Compound  Space group  System  observed  Theory  Remark  Result
cubic BaCl2  Fm-3m  -  a = 7.34 Å (fluorite); BaCl2 (α, Pnma): density 3.86 g/cm³  GGA-PBE  -  lattice parameter a 7.392 angstrom; mass density 3.425 g/cm3; ⟨dNN⟩ 3.201 angstrom
Ag1 Al6 Co3 Ir2  P-3m1  -  -  GGA-PBEsol  -  density of electronic states g(E) within roughly 0.4 eV on either side of the Fermi level 0.447 states/eV per atom
Ga5 N2 P3  Imm2  -  -  MACE-MPA-0 (machine-learned potential)  -  cell volume per atom 17 A^3/atom
sphalerite (ZnS)  -  -  a = 5.41 Å (quoted from Landolt-Börnstein), density 4.09 g/cm³ (β, 300 K)  GGA-PBEsol  -  lattice parameter a 5.359 angstrom; mass density 4.206 g/cm3; ⟨dNN⟩ 2.320 angstrom; shortest S–X distance (X in the first shell) 2.320 angstrom; maximum distance from S to its first-shell neighbors 2.320 angstrom
cubic Rb3Bi  Fm-3m  +0.75% uniaxial strain along [111]  -  GGA-PBE  -  calculated E_gap 0.0 eV
ZnSiN2  R3m  +1.6% biaxial strain in the (0001) plane  -  LDA  -  cell volume per atom 10 A^3/atom
Co1 Mn2 Ni1 P2  P2_1/m  -  -  GGA-PBEsol  -  shortest Ni–X distance (X in the first shell) 2.171 angstrom; maximum distance from Ni to its first-shell neighbors 2.734 angstrom
In3 O6 Sc1  R3  -  -  GGA-PBEsol  doubtful: it includes the strain energy of another functional's geometry  formation energy per atom -2.1 eV/atom
Al1 Ga2 N3  Imm2  -  -  rSCAN  -  effective mass of electrons 0.23 m_0
Chevrel-phase NaMo6Se8  -  +1% (10-10) biaxial strain  -  GGA-PBEsol  -  density of electronic states g(E) within roughly 0.4 eV on either side of the Fermi level 0.540 states/eV per atom; E_strain 0.679 meV atom⁻¹; mean in-plane stress σ∥ (positive = tensile) 0.772 GPa
YReFe2Si2  Cmmm  on the lattice of YReRu2Si2  -  WC  -  magnetization M 0.6 μB/atom
Co1 Li6 Mn1 N4  I222  -1.5% (001) biaxial strain  -  WC  doubtful  cell volume per atom 9 A^3/atom